Computed values

Ti4CO2 in #164; r2SCAN+rVV10; volume: 11 Å³/atom
LaCu3Sb2 in #11; r2SCAN+rVV10; volume: 20 Å³/atom
La2NiSnS6 in #14; r2SCAN+rVV10; volume: 22 Å³/atom
AlReO4 in #12; DFT-HSE06; volume: 10 Å³/atom
Mn4CN in P4122; r2SCAN+rVV10; volume: 11 Å³/atom
RbBF4 in #62; DFT-r2SCAN; volume: 15 Å³/atom; vs observed: volume 15.61 Å³/atom (diffraction)
Bi2ZrO5 in #81; r2SCAN+rVV10; volume: 15 Å³/atom
P4S10 in Cc; r2SCAN+D4; volume: 29 Å³/atom